DFT results

tetragonal Zr2N2O [I4/mmm] | HISS | calculated width of the largest electronic gap close to E_F 3.329 eV | calculated energy gap between occupied and unoccupied states 3.329 eV
orthorhombic CuAu3 [Pmmm] | r2SCAN | cell volume per atom 16.1 Å³ per atom [experiment: CuAu3 (Pm-3m): volume = 15.76 Å³/atom (diffraction)]
YScO4 [Cm], (010) surface, 8.9 Å film | r2SCAN | surface energy γ 1.40 J m⁻²
chalcopyrite InAgS2 [I-42d], silicon incorporated on the indium sublattice, site fraction 1/8 | r2SCAN | energy of substitution 1.31 eV
rhombohedral ZrIn2Br6 [R-3] | r²SCAN+rVV10 | formation energy from the elements -1.45 eV per atom
Sr3Pd7Al2 [R-3m] | PET-OMat-S (machine-learned potential) | incompressibility 79 GPa
Mg3N2 [Ia-3], Br substituting for N (site 2 of 2), 1 in 16 | PBEsol+D3(BJ) (remark: doubtful) | net spin magnetic moment per cell 0.444 μB | maximum local spin moment 0.006 μB
La4H3F9 [Cm] | PBEsol (remark: doubtful) | reciprocal of the direction-averaged inverse hole effective mass 4.611 m0
RbLi2BiCl6 [R-3] | LDA | effective mass of electrons 0.92 m0
cubic SnZnCoRh [F-43m] | HSE06 | density of states within about 0.4 eV of the Fermi energy 0.319 states/eV per atom | near-E_F spin polarization -3.90 % | maximum local spin moment 1.806 μB
triclinic Y6As2SbBi3 [P-1], neutral vacant yttrium site (next to 3 As and 3 Bi), 36-atom supercell | MS0 | density of states within about 0.4 eV of the Fermi energy 0.265 states/eV per atom
LaPtAs [P63/mmc], neutral B interstitial, 24-atom cell, from the pure elements | OFR2 (remark: doubtful: it includes the strain energy of another functional's geometry) | defect formation energy 1.82 eV
tetragonal MgSr2S2Br2 [I4/mmm] | r2SCAN | cell volume per atom 27.1 Å³ per atom
tetragonal AlTiN2 [I-42d], neutral titanium on the aluminum site, 32-atom supercell | LDA | density of states within about 0.4 eV of the Fermi energy 0.465 states/eV per atom
HfZr5FeAs2 [Amm2] | PET-OMat-S (machine-learned potential) | cell volume per atom 19.3 Å³ per atom
TiVO4 [Imm2], (010) surface, 5.6 Å film | PBEsol | surface energy γ 0.65 J m⁻²
ZrTa5Al2C4 [P-3m1], Ti substituting for Ta (site 3 of 3), 1 in 20 | r2SCAN | unit-cell parameter a 3.126 Å | c lattice constant 19.17 Å | average of the 6 shortest interatomic distances from the doping site 2.213 Å | relative change in volume per atom -0.232 %
monoclinic ordered Mg0.25Cd0.25Zn0.5Se0.25S0.75 [Cm] | MACE-MPA-0 (machine-learned potential) | formation energy from the elements -0.86 eV per atom
(11-20) trigonal ordered Cs0.5Rb0.5ZnP surface [P-3m1], 8.1 Å thick film | HSE06 | avg. NN distance r_NN 2.642 Å | extent of the slab's atomic coordinates along the surface normal 7.660 Å | smallest interatomic separation 2.205 Å
(10-10) hexagonal PbZnYb surface [P63mc], 16.3 Å thick film | r²SCAN+rVV10 | density of states within about 0.2 eV of the Fermi energy 2.302 states/eV per atom
AcZnPO [P4/nmm], Si substituting for P, 1 in 8 | SevenNet-0 (machine-learned potential) | energy of substitution 1.49 eV
2H-NbS2, strontium incorporated on the niobium sublattice, site fraction 1/8 | LDA (remark: doubtful: it includes the strain energy of another functional's geometry) | energy of substitution 2.83 eV
(11-20) trigonal BiMnCsCl6 surface [P312], 6.8 Å thick film | HSE06 | total magnetic moment per atom 0.56 μ_B/atom
trigonal NiPdCo6 [P3m1] | PBEsol+DMFT | highest long-lived on-site d-electron moment in the paramagnetic (PM) phase 1.256 μB | largest instantaneous d-shell magnetic moment 1.767 μB